Task: estimate the DFT-r2SCAN result for hexagonal Ir2Mo (P6/mmm, No. 191).
Answer: ΔH_f -0.1 eV/atom

Q: What does DFT-HSE06 give for SnSiO4 (P312) (P312 order with 12% unlike pairs)?
A: The volume is 19 Å³ per atom.

Q: What does DFT-HSE06 give for monoclinic FeCaSrN2 (C2/m, No. 12) (-0.75% [100] uniaxial strain)?
A: The maximum first-shell N–neighbour separation r_max is 1.957 angstrom and the average strain perpendicular to the loading direction is 0.111 %.

Q: What does DFT-HSE06 give for orthorhombic Sn3CuAgPd7 (Imm2, No. 44)?
A: The volume is 16 Å³ per atom.

Q: What does DFT-r2SCAN give for orthorhombic Ga5AlCu2La2 (Amm2, No. 38) (-1.2% [001] uniaxial strain)?
A: The volume is 19 Å³ per atom.

Task: estimate the sX-LDA result for In2TeSe (P3m1).
Answer: calculated minimum vertical band gap 0.470 eV and harmonic mean of the directional hole effective masses 0.130 m_0

Q: What does GW (G₀W₀@r2SCAN) give for monoclinic BiCuBaS3 (P21/m, No. 11)?
A: The calculated minimum vertical band gap is 1.511 eV.

Task: estimate the PBEsol+DMFT result for cubic Ir5Ti (F-43m, No. 216).
Answer: largest screened d-shell local moment in the paramagnetic phase 0.062 μ_B, largest equal-time local magnetic moment of any d shell 1.591 μ_B and m*/m_band 1.015

Task: estimate the DFT-r2SCAN result for trigonal AuPd2Te6 (P-31m, No. 162).
Answer: volume 25 Å³ per atom

Task: estimate the DFT-PBEsol result for monoclinic SnBaAs (P21/m, No. 11) (remark: doubtful: it relaxed to a cell whose proportions differ from the given one's by over 8%).
Answer: N(E) within ~0.2 eV of E_F 0.552 states/eV per atom

Task: estimate the rVV10 result for orthorhombic Al3Zr2 (Fdd2, No. 43).
Answer: volume 19 Å³ per atom

Q: What does DFT-HSE06 give for Sr2Zr3O8 (C2/m)?
A: The density is 4.792 g/cc, the mean nearest-neighbour (NN) spacing is 2.135 angstrom, the length of lattice vector a is 11.87 angstrom, the lattice parameter b is 6.568 angstrom, the lattice constant c is 5.487 angstrom and the β (conventional cell) is 110.8 °.

Q: What does DFT-PBEsol give for monoclinic BaBiO3 (C2/m)?
A: The volume is 16 Å³ per atom.
In the lab, it shows a volume of 16.42 Å³/atom (diffraction).

Task: estimate the DFT-r2SCAN result for tetragonal AlGa3In4As8 (P-4m2, No. 115) (at the lattice parameters of In4Ga3AlSb8).
Answer: calculated energy band gap 0.0 eV

Q: What does DFT-r2SCAN give for hexagonal FeB (P-6m2, No. 187)?
A: The density is 6.902 g/cc, the mean nearest-neighbour (NN) spacing is 2.024 angstrom, the length of lattice vector a is 2.632 angstrom, the lattice constant c is 2.673 angstrom and the ⟨d⟩ from the Fe site to its 6 NNs is 2.024 angstrom.
In the lab, FeB (Pnma) shows a density of 6.75 g/cm³.

Task: estimate the r2SCAN-L result for scheelite-type SmAsO4.
Answer: maximum atom-resolved spin moment 4.900 μ_B

Task: estimate the MACE-MPA-0 (machine-learned potential) result for orthorhombic CdZn5GeO8 (Immm, No. 71).
Answer: isotropic shear modulus μ (Hill approximation) 33.57 GPa, Young's modulus (Voigt–Reuss–Hill average) 93.32 GPa, Poisson's ratio (Voigt–Reuss–Hill average) 0.390, longitudinal sound velocity v_l (polycrystalline) 5.443 km s⁻¹, polycrystalline transverse sound velocity 2.313 km s⁻¹ and θ_D^el 347.0 K

Q: What does DFT-r2SCAN give for monoclinic Mn2SiGe (P21, No. 4) (remark: doubtful)?
A: The minimum optical phonon frequency ω_min at the Γ point (imaginary modes negative) is 143.6 cm^-1.

Task: estimate the DFT-HSE06 result for tetragonal HgPdCs2Br6 (I4/mmm, No. 139) (remark: doubtful: two programs disagree under PBEsol).
Answer: reflectance at 589 nm 13.35 % and k at 589 nm 0.000

Q: What does DFT-HSE06 give for Mn2CoGe (P4/mmm) (+3% biaxial strain in the (001) plane) (remark: doubtful: it relaxed to a cell whose proportions differ from the given one's by over 8%)?
A: The N(E) within ~0.2 eV of E_F is 0.327 states/eV per atom, the spin polarisation of the electronic states near the Fermi level is -21.37 %, the maximum atom-resolved spin moment is 4.264 μ_B, the E(ε) − E(0) is 9.713 meV per atom and the ⟨σ_∥⟩ (tension positive) is 2.920 GPa.

Q: What does rev-vdW-DF2 give for trigonal Ti5SSe8Te (P3m1, No. 156)?
A: The volume is 22 Å³ per atom.

Task: estimate the DFT-HSE06 result for TaAg2 (Immm) (remark: doubtful).
Answer: N(E) within ~0.2 eV of E_F 0.207 states/eV per atom

Q: What does DFT-PBEsol give for ferruccite (NaBF4) (Cmcm) (+1.2% uniaxial strain along [001])?
A: The length of lattice vector a is 6.829 angstrom, the lattice parameter b is 6.148 angstrom, the lattice constant c is 6.917 angstrom, the density is 2.511 g/cc, the mean nearest-neighbour (NN) spacing is 1.566 angstrom and the shortest bond length from Na to its first coordination sphere is 2.340 angstrom.
In experiments on NaBF4 (Cmcm), a = 6.842, b = 6.272, c = 6.795 Å (293 K, synchrotron powder XRD, on the paper's own axes). In experiments on unstrained NaBF4 (ferruccite, Cmcm), the density is 2.511 g/cm³ (calculated from unit cell, X-ray density).

Q: What does r2SCAN-L give for monoclinic RhFeCaP2 (C2, No. 5) (remark: doubtful: it includes the strain energy of another functional's geometry)?
A: The relative energy vs. I-4m2 ordering is -36.72 meV per atom.

Task: estimate the DFT-PBEsol result for monoclinic Cu2KRb3As2 (Pm, No. 6) (at the lattice parameters of Rb3KCu2P2).
Answer: average electron effective mass 0.39 m_0

Q: What does PET-OMAD-S (machine-learned potential) give for orthorhombic ZnMg5 (Amm2, No. 38) ((100) biaxial strain, ε = +1%)?
A: The E(ε) − E(0) is 0.975 meV per atom and the ⟨σ_∥⟩ (tension positive) is 0.742 GPa.

Q: What does DFT-r2SCAN give for monoclinic NpSi2 (C2/c, No. 15)?
A: The N(E) within ~0.4 eV of E_F is 0.797 states/eV per atom and the maximum atom-resolved spin moment is 3.694 μ_B.

Q: What does DFT-r2SCAN give for orthorhombic Sn2GeSi5 (Imm2, No. 44)?
A: The relative energy vs. Amm2 ordering is 11.97 meV per atom.

Task: estimate the SevenNet-0 (machine-learned potential) result for trigonal GaZn2Y3 (P-3m1, No. 164) ((0001) biaxial strain, ε = +0.8%).
Answer: volume 23 Å³ per atom

Task: estimate the DFT (LDA) result for tetragonal In4LiY5 (P4/mmm, No. 123) (pressure: 4 GPa).
Answer: N(E) within ~0.2 eV of E_F 0.675 states/eV per atom

Task: estimate the LAK result for rhombohedral Ag4HgAs2 (R-3m, No. 166) (remark: doubtful: it includes the strain energy of another functional's geometry).
Answer: ΔH_f 0.3 eV/atom

Task: estimate the DFT (LDA) result for trigonal Ag2CdC2O6 (P-3, No. 147) (remark: doubtful).
Answer: harmonic mean of the directional hole effective masses 1.843 m_0